{"compound": "Li", "space_group": "Im-3m, cubic", "experiment": "longitudinal speed of sound = 6030 m/s (bcc, 293 K), transverse speed of sound = 2.29 km/s (polycrystal, 295 K, ultrasonic pulse-echo), Debye temperature = 344 K (bcc)", "method": "r2SCAN+rVV10", "P-wave velocity [km/s]": 5.91, "transverse elastic wave velocity [km/s]": 2.88, "θ_Debye [K]": 312}
{"compound": "VAlGa2O6", "space_group": "C2/c, monoclinic", "method": "r2SCAN with spin–orbit coupling", "m_orb(V) for M ∥ [−0.91 0 1] [μB]": -0.033}
{"compound": "In2FeTeSe3", "space_group": "P1, triclinic", "method": "r2SCAN+rVV10", "root-mean-square displacement of tellurium atoms along a at 298 K [Å]": 0.124, "square root of the b-axis mean-square displacement of Te at 298 K [Å]": 0.114, "root mean square atomic displacement (Te, ∥ c, 298 K) [Å]": 0.125, "root-mean-square displacement of selenium atoms along a at 298 K [Å]": 0.122, "square root of the b-axis mean-square displacement of Se at 298 K [Å]": 0.120, "root mean square atomic displacement (Se, ∥ c, 298 K) [Å]": 0.118}
{"compound": "C15 Cu2Mg", "experiment": "shear modulus = 36 GPa (Voigt average from measured stiffnesses), C11 = 123 GPa, C12 = 71.7 GPa", "method": "LAK", "G (polycrystalline average) [GPa]": 37.7, "aggregate Young's modulus [GPa]": 99.3, "isotropic Poisson's ratio": 0.315, "elastic stiffness coefficient c11 [GPa]": 128, "elastic stiffness coefficient c12 [GPa]": 70.4, "elastic stiffness coefficient c13 [GPa]": 70.4}
{"compound": "NASICON-type BaZr4P6O24", "system": "at T = 300 K", "method": "r2SCAN", "ω at 50% κ_ph accumulation (100 nm grains) [cm-1]": 97, "ω at 90% κ_ph accumulation (100 nm grains) [cm-1]": 300}
{"compound": "hexagonal La2O2S", "system": "at the r²SCAN equilibrium geometry", "method": "G0W0 from r2SCAN", "computed direct band gap [eV]": 4.92}
{"compound": "AuAs2", "space_group": "Pnnm", "system": "197Au Mössbauer spectrum", "method": "r2SCAN", "gold quadrupole splitting Δ [mm/s]": -0.63, "electric field gradient (EFG) V_zz at gold nuclei [×10²¹ V/m²]": -5.68, "electric field gradient asymmetry η at the gold nucleus": 0.54}
{"compound": "HgK3F7", "space_group": "Cm, monoclinic", "method": "r2SCAN shifted to the HSE06 gap", "real refractive index (589 nm)": 1.25}
{"compound": "WSc6O12", "space_group": "R-3, rhombohedral", "system": "Mg_Sc center, optimal growth conditions for forming the defect", "method": "r2SCAN with HSE06 band edges", "defect formation energy at mid-gap [eV]": 0.65}
{"compound": "PuBaLiS3", "space_group": "Cmcm, orthorhombic", "method": "r2SCAN shifted to the HSE06 gap", "direct absorption edge (α = 10 μm⁻¹) [eV]": 3.83}
{"compound": "In4PtRhLa2", "space_group": "Amm2, orthorhombic", "method": "r2SCAN", "electric field gradient (EFG) V_zz at platinum nuclei [×10²¹ V/m²]": -13.3, "electric field gradient asymmetry η at the platinum nucleus": 0.95}
{"compound": "L21 AlNbFe2", "system": "holes", "method": "HSE06 with spin–orbit coupling", "largest ratio of power factor to scattering time at 300 K with a thermopower of at least 100 μV/K in magnitude [×10¹⁰ W/(m K² s)]": 8.1, "largest ratio of power factor to scattering time at 600 K with a thermopower of at least 100 μV/K in magnitude [×10¹⁰ W/(m K² s)]": 33}
{"compound": "La3BeVS7", "space_group": "P63", "method": "r2SCAN with spin–orbit coupling", "magnetocrystalline anisotropy constant [MJ/m³]": 0.046, "magnetocrystalline energy [meV per magnetic atom]": 0.077}
{"compound": "Ag4BiF8", "space_group": "R-3m", "method": "HSE06", "largest magnitude of the magnetisation integrated over one Ag-centred atomic sphere [μB]": 0.23, "largest magnitude of the magnetisation integrated over one F-centred atomic sphere [μB]": 0.12}
{"compound": "beta-Ga2O3", "system": "Zr_Ga-V_O associate", "method": "r2SCAN", "remark": "at or just beyond a band edge in HSE06", "trap level E_t − E_v (−1/0) [eV]": 3.64}
{"compound": "IrAgRbF6", "space_group": "C2, monoclinic", "method": "r2SCAN", "magnitude of the spin contribution to the iridium magnetic moment in the presence of SOC [μB]": 0.03, "net spin magnetic moment including spin–orbit interaction [μB per formula unit]": 0.05}